Calculated properties

crystal & symmetry & case & functional & computed band gap [eV] & expt. \\
\hline
In2GaAl3N6 & Cm & -0.75% biaxial strain in the (001) plane & HSE06@PBE & 2.9 & - \\
K$_{4}$ZnP$_{2}$ & #166 & - & HSE06@PBE & 1.5 & - \\
AgNbWO$_{6}$ & #146 & - & PBE0@PBE & 4.5 & - \\
ZrNI & #166 & -1.5% biaxial strain in the (0001) plane & hybrid DFT (HSE06) & 1.4 & - \\
orthorhombic NiGe & #62 & - & rev-vdW-DF2 & 0.0 & - \\
cubic perovskite BaZrO$_{3}$ & - & started as R3m & DFT (PBEsol) & 3.1 & band gap 5.3 eV (cubic perovskite) \\
perovskite KZnF3 & Pm-3m & - & HSE06@PBE & 6.4 & - \\
MgIrAs$_{2}$ & #160 & - & DFT (PBE) & 0.0 & - \\
ScAl$_{3}$N$_{4}$ & #221 & at 12 GPa & GW (G₀W₀@PBE) & 3.5 & - \\
ScIn$_{4}$GaN$_{6}$ & #156 & +1% biaxial strain in the (0001) plane & DFT-LDA & 0.5 & - \\
hexagonal BN & - & -1% biaxial strain in the (0001) plane & DFT-LDA & 3.5 & unstrained BN (hexagonal, P63/mmc): band gap 6.4 eV (approximate) \\
orthorhombic PtSi & Pnma & +1.6% uniaxial strain along [001], other dimensions held & DFT (PBE) & 0.0 & unstrained PtSi (B31, Pnma): band gap 0 eV (a metal, no gap) \\
Hf3Ti2MoN6 & Pm & -2.4% biaxial strain in the (010) plane & DFT (r2SCAN) & 0.0 & - \\
PtPdSi$_{2}$ & #31 & +2% biaxial strain in the (010) plane & TPSS & 0.0 & - \\
AlN & #225 & - & DFT (PBEsol) & 4.5 & AlN (P63mc): band gap 6.23 eV (300 K) \\
InGaO$_{3}$ & #8 & +0.8% uniaxial strain along [001] & DFT (PBEsol) & 1.2 & unstrained InGaO3 (β-Ga2O3 type, C2/m): band gap 3.3 eV (approximate) \\
Ti$_{2}$IrPtSi$_{4}$ & #6 & +3% biaxial strain in the (100) plane & SCAN & 0.0 & - \\
InGaSe$_{2}$ & - & ultrathin sheet & HSE06@PBE & 2.1 & - \\
SnSiO$_{4}$ & #51 & - & PBE0@PBE & 5.0 & - \\
BaPbZr$_{2}$O$_{6}$ & #123 & +1% biaxial strain in the (001) plane & HSE06@PBE & 4.6 & - \\
Ge$_{7}$C & #156 & - & rSCAN & 0.0 & - \\
Zr2GeSiO8 & I-4 & - & PBE0@PBE & 7.0 & - \\
ScAl3O6 & Cm & -0.5% biaxial strain in the (100) plane & DFT (PBE) & 4.3 & - \\
Sn$_{4}$S$_{5}$Se$_{3}$ & #156 & -4.5% biaxial strain in the (0001) plane, other dimensions held & B3LYP & 0.9 & unstrained SnS1.25Se0.75 (alloy, P-3m1): optical gap 1.71 eV (300 K, piezoreflectance) \\